Calculated properties

1. Au3 Ti2 Zr3 (space group P6_3/mcm, #193): r2SCAN meta-GGA net magnetic moment μ 0.22 μB per atom
2. Ag1 Ba1 Sr3 (space group Pm-3m, #221): r2SCAN meta-GGA net magnetic moment μ 0.01 μB per atom
3. B2 Cd1 O6 Yb2 (space group C2/m, #12): r2SCAN meta-GGA net magnetic moment μ 0.00 μB per atom
4. Ag1 Fe3 Pt4 (space group P4/mmm, #123): r2SCAN meta-GGA net magnetic moment μ 1.38 μB per atom
5. Am2 Ba1 S8 Si2 (space group Cc, #9): r2SCAN meta-GGA net magnetic moment μ 0.92 μB per atom
6. Hf3Ti4 (space group P63/m): r2SCAN meta-GGA net magnetic moment μ 0.00 μB per atom
7. Ir5 Mn1 (space group P2/m, #10): r2SCAN meta-GGA net magnetic moment μ 0.00 μB per atom
8. Co1 Sc1 Zn1 (space group P-62m, #189): r2SCAN meta-GGA net magnetic moment μ 0.09 μB per atom
9. CeScSi-type GdTiGe: r2SCAN meta-GGA net magnetic moment μ 3.01 μB per atom; vs experiment: saturation moment per atom = 2.333 μB (polycrystal, 10 K, saturation magnetisation)
10. Cl6 Cs1 Cu2 Sr1 (space group P-1, #2): r2SCAN+U+rVV10 net magnetic moment μ 0.10 μB per atom
11. Al1 Ca2 O5 V1 (space group Cm, #8): r2SCAN+U net magnetic moment μ 0.00 μB per atom
12. Co6 La1 Y1 (space group R3m, #160): r2SCAN meta-GGA net magnetic moment μ 1.01 μB per atom
13. La1 Ni3 Pt2 (space group P6/mmm, #191): r2SCAN meta-GGA net magnetic moment μ 0.32 μB per atom
14. Ag2 La2 Mg3 (space group C2/m, #12): r2SCAN meta-GGA net magnetic moment μ 0.05 μB per atom
15. NaZn13-type LaCo13: r2SCAN meta-GGA net magnetic moment μ 1.60 μB per atom; vs experiment: net moment = 1.45 μB/atom (from the saturation induction)
16. C2 Co2 O7 (space group C2, #5): r2SCAN+U net magnetic moment μ 0.00 μB per atom
17. Ag3 Au1 F8 (space group C222, #21): r2SCAN meta-GGA net magnetic moment μ 0.00 μB per atom
18. Bi3 Sn1 Ti12 (space group Pmmm, #47): r2SCAN meta-GGA net magnetic moment μ 0.68 μB per atom
19. TiMnRu2 (space group Fm-3m): r2SCAN meta-GGA net magnetic moment μ 0.00 μB per atom
20. Ir1 Ru5 V2 (space group Amm2, #38): r2SCAN meta-GGA net magnetic moment μ 0.07 μB per atom
21. Cs4 Np3 O12 Rb1 (space group I4/mmm, #139): r2SCAN+U net magnetic moment μ 0.00 μB per atom
22. YZrAu (space group P21/m): r2SCAN meta-GGA net magnetic moment μ 0.12 μB per atom
23. Ce8 Co1 S17 (space group C2/m, #12): r2SCAN meta-GGA net magnetic moment μ 0.00 μB per atom
24. Mn1 Pd14 Sb1 (space group P4/mmm, #123): r2SCAN meta-GGA net magnetic moment μ 0.00 μB per atom
25. Rh(O2)F4 (space group P-1): r2SCAN+rVV10 net magnetic moment μ 0.00 μB per atom
26. sinkankasite MnAl(HPO4)2(OH)·6H2O: r2SCAN+U+rVV10 net magnetic moment μ 0.15 μB per atom
27. Fe1 Ir1 Mo1 Ni1 (space group I-4m2, #119): r2SCAN meta-GGA net magnetic moment μ 0.68 μB per atom
28. UB4 (space group P4/mbm): r2SCAN meta-GGA net magnetic moment μ 0.00 μB per atom
29. O5 Os1 P1 (space group C2/c, #15): r2SCAN meta-GGA net magnetic moment μ 0.00 μB per atom
30. Te1 Ti2 Zr1 (space group Cmcm, #63): r2SCAN meta-GGA net magnetic moment μ 0.00 μB per atom
31. Rh3 S4 (space group Fd-3m, #227): r2SCAN meta-GGA net magnetic moment μ 0.00 μB per atom
32. O8 Sb1 Sr1 V2 (space group C2/m, #12): r2SCAN+U net magnetic moment μ 0.00 μB per atom